First-principles data

FeRuP8 (P-1) by r2SCAN → mean atomic volume 15.4 Å³ per atom
LiGaGeO4 (P4122) by HSE06 → mean atomic volume 9.5 Å³ per atom; vs measured: LiGaGeO4 (R-3): volume = 12.41 Å³/atom (diffraction)
MgNiO2 (Fd-3m) by r²SCAN+U → mean atomic volume 9.2 Å³ per atom
Li2O (P42/mnm) by r2SCAN → mean atomic volume 9.3 Å³ per atom; vs measured: Li2O (Fm-3m): volume = 8.19 Å³/atom (diffraction)
RbCuMg3Te4 (C2/m) by HSEsol → mean atomic volume 34.4 Å³ per atom
ordered W0.75Mo0.25 (Fm-3m) by r2SCAN → mean atomic volume 15.8 Å³ per atom
Tl5SrTiTaSe8 (P2) by r²SCAN+rVV10 → mean atomic volume 29.8 Å³ per atom
calcite-type AlBO3 (R-3c) by PBE0 → mean atomic volume 7.9 Å³ per atom; vs measured: volume = 7.91 Å³/atom (diffraction)
Zr2BN (Cmcm) by r2SCAN → mean atomic volume 12.9 Å³ per atom
Si2O(BO3)2 (C2) by r2SCAN → mean atomic volume 12.8 Å³ per atom
Ni4V2O9 (P-3c1) by r²SCAN+U → mean atomic volume 9.7 Å³ per atom
Si4BC4P (R3m) by r²SCAN+rVV10 → mean atomic volume 10.6 Å³ per atom
AlSCl (P213) by r2SCAN → mean atomic volume 25.5 Å³ per atom
1T-TaSe2 by rev-vdW-DF2 → mean atomic volume 21.8 Å³ per atom; vs measured: TaSe2 (P63/mmc): volume = 21.58 Å³/atom (diffraction)
CsGaSb2 (Pna21) by r²SCAN+rVV10 → mean atomic volume 37.5 Å³ per atom
InWO4 (Pmn21), no spin by r2SCAN → mean atomic volume 17.3 Å³ per atom
MgWSiN4 (R-3) by r2SCAN → mean atomic volume 13.0 Å³ per atom
Li4PdH5 (I4/m) by r2SCAN → mean atomic volume 8.0 Å³ per atom
HgGa2Se2 (P63/mmc) by HSE06+D3 → mean atomic volume 25.1 Å³ per atom
InGa2N3 (Cmc21) by r2SCAN → mean atomic volume 12.6 Å³ per atom
NaTl-type LiZn by r2SCAN → mean atomic volume 14.2 Å³ per atom; vs measured: volume = 15.14 Å³/atom (diffraction)
TlPdTe (Pnma) by r2SCAN → mean atomic volume 28.7 Å³ per atom
Sc3S4 (R-3m) by r2SCAN → mean atomic volume 20.7 Å³ per atom
Mg2AgB2 (R-3m) by r2SCAN → mean atomic volume 13.2 Å³ per atom